Calculated properties

orthorhombic VNi$_{5}$ (Cmmm)
functional: optB86b-vdW
density of states within about 0.4 eV of the Fermi level: 1.131 states/eV per atom

trigonal TaGe (P3m1)
functional: GGA-PBEsol
remark: doubtful
mean distance to the nearest neighbour: 2.621 Å
lattice constant c: 15.05 Å

tetragonal MgB$_{2}$GeN$_{4}$ (I$\bar{4}$2m), at 8 GPa
functional: GGA-PBEsol
remark: without LO-TO splitting
top optical phonon: 951 cm⁻¹

tetragonal TiFe$_{2}$Cr (P4/mmm)
functional: MACE-MPA-0 (machine-learned potential)
bulk modulus: 144 GPa

orthorhombic Ir$_{3}$WO$_{8}$ (Immm)
functional: r²SCAN
density: 11.32 g/cm³
mean distance to the nearest neighbour: 1.961 Å
lattice constant a: 6.296 Å
lattice constant b: 6.393 Å
lattice constant c: 6.474 Å
mean distance from Ir to its 6 nearest neighbours: 2.009 Å

tetragonal GaVO$_{4}$ (I$\bar{4}$)
functional: GAM
energy of formation: -1.89 eV per atom

CaLaPdZn2 (Imm2), +2.4% biaxial strain in the (100) plane
functional: HSEsol
computed band gap: 0.00 eV

cubic ZnCu$_{3}$O$_{4}$ (Pm$\bar{3}$m)
functional: vdW-DF-C09
volume: 9.3 Å³ per atom

tetragonal Y$_{2}$CuO$_{2}$ (I4/mmm)
functional: r²SCAN
volume: 17.6 Å³ per atom

trigonal Nb$_{2}$Ru (P$\bar{3}$m1), at 2 GPa
functional: r²SCAN
lattice constant a: 4.514 Å
lattice constant c: 5.515 Å
density: 9.790 g/cm³
mean distance to the nearest neighbour: 2.741 Å
shortest distance from Nb to its first shell of neighbours: 2.733 Å
longest distance from Nb to its first shell of neighbours: 2.782 Å

VCo3Al2 (P4/mmm), -2.4% uniaxial strain along [001]
functional: GGA-PBEsol
volume: 11.4 Å³ per atom

rhombohedral Ba$_{3}$Lu$_{4}$O$_{9}$ (R32)
functional: r²SCAN
volume: 16.2 Å³ per atom
measured: Ba3Lu4O9 (R3): volume 16.24 Å³/atom (diffraction)

cubic VNi (Pm$\bar{3}$m)
functional: GGA-PBEsol
density: 7.653 g/cm³
mean distance to the nearest neighbour: 2.491 Å
lattice constant a: 2.876 Å
mean distance from the Ni site to its 8 nearest neighbours: 2.491 Å

fluorite CdF$_{2}$
functional: HSE
computed smallest direct gap: 5.732 eV
measured: smallest direct gap 8.7 eV

CaScCu2Pb2 (P-3m1), +1.5% biaxial strain in the (0001) plane
functional: r²SCAN
remark: without LO-TO splitting
top optical phonon: 212 cm⁻¹

hexagonal La$_{2}$InCuSi$_{2}$ (P$\bar{6}$m2)
functional: MS-PBEl
energy of formation: -0.52 eV per atom

tetragonal La$_{4}$SnP (P4/mmm)
functional: PET-MAD-S 1.6 (machine-learned potential)
elastic constant C44: 7.07 GPa
Poisson's ratio (Hill average): 0.419
longitudinal speed of sound in a polycrystal: 3.310 km/s
transverse speed of sound in a polycrystal: 1.237 km/s
elastic Debye temperature: 130.7 K

rhombohedral Ba$_{3}$Sc$_{4}$O$_{9}$ (R3), on the lattice of Ba3Y4O9
functional: DD-r2SCANH+SOC
computed band gap: 5.79 eV

trigonal Ti$_{2}$SnSSe$_{5}$ (P3m1)
functional: GAM
remark: doubtful: it includes the strain energy of another functional's geometry
energy of formation: -0.47 eV per atom

tetragonal CaSiAs$_{2}$ (I$\bar{4}$2d)
functional: PET-MAD-S 1.6+D3(BJ) (machine-learned potential)
energy of formation: -0.71 eV per atom

orthorhombic La$_{2}$Se$_{3}$ (Pnma)
functional: r²SCAN
highest zone-centre vibration of the computed cell: 202.3 cm⁻¹

tetragonal BaSrCa$_{2}$As$_{2}$O (I4mm)
functional: MACE-MPA-0 (machine-learned potential)
bulk modulus: 44 GPa

Na2ZnSnSe4 (I-42m)
functional: GGA-PBEsol
remark: doubtful
static permittivity: 8.6

orthorhombic Ni$_{5}$Al$_{3}$ (Cmmm), +2% biaxial strain in the (100) plane
functional: HSE
density of states within about 0.2 eV of the Fermi level: 0.358 states/eV per atom
energy relative to the unstrained cell: 5.541 meV/atom
mean in-plane stress, positive in tension: 3.681 GPa